{"formula": "hexagonal LaCl₃", "xc": "HSE06@PBE", "computed band gap [eV]": 6.60, "measured": "optical gap 6.53 eV (10 K, luminescence excitation spectrum)"}
{"formula": "HfZrO₄", "sg": "#65", "xc": "DFT (PBE)", "heat of formation [eV per atom]": -3.49}
{"formula": "Cd₃ZnSe₂Te₂", "sg": "#8", "case": "uniaxial strain ∥ [001]: -3%", "xc": "DFT (PBE)", "electron effective mass m* [m_0]": 0.06}
{"formula": "Ti", "sg": "#229", "xc": "SevenNet-0 (machine-learned potential)", "remark": "doubtful: the cell is unstable against strain in DFT", "G_Hill [GPa]": 7.10, "isotropic Young's modulus in the Voigt–Reuss–Hill (VRH) scheme [GPa]": 20.77, "C11 [GPa]": 96.99, "C12 [GPa]": 91.70, "C44 [GPa]": 13.40, "VRH Poisson's ratio": 0.463, "measured": "shear modulus 15.3 GPa (β (bcc), 1273 K, average computed from measured single-crystal constants); Ti (P63/mmc): Young's modulus 120 GPa (polycrystal, 99.4 wt.% purity), Poisson's ratio 0.32 (commercially pure)"}
{"formula": "Ca2OS", "sg": "P-4m2", "xc": "DFT (LDA)", "average volume per atom [Å³ per atom]": 16.8}
{"formula": "NiCuAl₂", "sg": "#10", "case": "(001)-plane biaxial strain: -1%", "xc": "DFT (PBEsol)", "average volume per atom [Å³ per atom]": 12.5}
{"formula": "W₃MoS₈", "sg": "#44", "case": "uniaxial strain ∥ [100]: -1.5%", "xc": "DFT (LDA)", "average volume per atom [Å³ per atom]": 16.8}
{"formula": "KAlF₄", "sg": "#119", "xc": "DFT (PBEsol)", "mh* (harmonic average over directions) [m_0]": 3.582}
{"formula": "Ru2Nb2CN3", "sg": "I4/mmm", "case": "at 10 GPa", "xc": "DFT (r2SCAN)", "unit cell dimension a [Å]": 4.319, "c-axis length [Å]": 8.667, "calculated density [g/cm³]": 9.078, "average nearest-neighbor distance ⟨dNN⟩ [Å]": 2.143, "average Ru-site bond length (6 nearest neighbors) [Å]": 2.162}
{"formula": "Zr₃TiN₄", "sg": "#47", "case": "under biaxial strain of +1.6% in the (010) plane, other dimensions fixed", "xc": "PET-OMAD-S (machine-learned potential)", "strain energy per atom [meV per atom]": 10.70, "mean in-plane stress σ∥ (positive = tensile) [GPa]": 9.162}
{"formula": "NbAs", "sg": "#109", "xc": "DFT (r2SCAN)", "G_Hill [GPa]": 87.05, "isotropic Young's modulus in the Voigt–Reuss–Hill (VRH) scheme [GPa]": 223.3, "C11 [GPa]": 287.2, "C12 [GPa]": 141.3, "C13 [GPa]": 117.9, "C33 [GPa]": 227.9}
{"formula": "TaNbC₂", "sg": "#156", "xc": "LAK", "remark": "doubtful: it includes the strain energy of another functional's geometry", "heat of formation [eV per atom]": -0.54}
{"formula": "Ga₄Cl₇", "sg": "#166", "case": "under 6 GPa", "xc": "DFT (PBEsol)", "computed band gap [eV]": 2.53}
{"formula": "Ta₂W₃C₂N₃", "sg": "#156", "xc": "PET-OMAD-S (machine-learned potential)", "lowest Γ-point phonon frequency excluding acoustic modes (imaginary reported as negative) [cm⁻¹]": 78.47}
{"formula": "BaSr2Sn3O9", "sg": "P4/mmm", "case": "+1.6% biaxial strain in the (001) plane, other dimensions held", "xc": "DFT (PBEsol)", "strain energy per atom [meV per atom]": 7.313, "mean in-plane stress σ∥ (positive = tensile) [GPa]": 5.519}
{"formula": "CrCoI₄", "sg": "#65", "case": "under 2 GPa", "xc": "DFT (LDA)", "magnetization M [μB per atom]": 0.18}
{"formula": "ZrNbCN", "sg": "#99", "case": "uniaxial strain ∥ [001]: +3%", "xc": "DFT (PBE)", "average transverse strain [%]": -0.493}
{"formula": "AuCu3-type YPt₃", "xc": "PW91", "average volume per atom [Å³ per atom]": 17.5, "measured": "volume 16.84 Å³/atom (diffraction)"}
{"formula": "PbGeO₂", "sg": "#8", "xc": "rev-vdW-DF2", "remark": "doubtful", "electron effective mass m* [m_0]": 0.54}
{"formula": "TaHfC2", "sg": "P-6m2", "case": "on the lattice of TaNbC2", "xc": "DFT (PBE)", "average nearest-neighbor distance ⟨dNN⟩ [Å]": 2.143, "average Hf-site bond length (5 nearest neighbors) [Å]": 2.171}
{"formula": "Ba₂TiRuO₆", "sg": "#123", "case": "(001)-plane biaxial strain: -0.5%", "xc": "DFT (PBEsol)", "unit cell dimension a [Å]": 3.943, "c-axis length [Å]": 8.016, "calculated density [g/cm³]": 6.922, "average nearest-neighbor distance ⟨dNN⟩ [Å]": 2.136, "d_min(Ti–first shell) [Å]": 1.972, "distance from Ti to its farthest first-shell neighbor [Å]": 1.977}
{"formula": "InAl3AsSb3", "sg": "Cm", "xc": "PET-OMat-S (machine-learned potential)", "lowest Γ-point phonon frequency excluding acoustic modes (imaginary reported as negative) [cm⁻¹]": 37.19}
{"formula": "GeScSbS₄", "sg": "#160", "xc": "HSEsol", "computed smallest direct gap [eV]": 0.676}
{"formula": "NaAuAs", "sg": "#194", "xc": "SCAN", "D(E) averaged from about 0.2 eV below to about 0.2 eV above EF [states/eV per atom]": 0.540}